formula & space group & experiment & theory & intrinsic resistivity at 300 K [uOhm cm] \\
\hline
Ti$_2$Ge$_3$Si & #51 & - & DFT-r2SCAN & 23.0 \\
1T-TiTe2 & P-3m1 & resistivity = 439 μΩ cm (single crystal, 295 K) & DFT-r2SCAN & 88.0 \\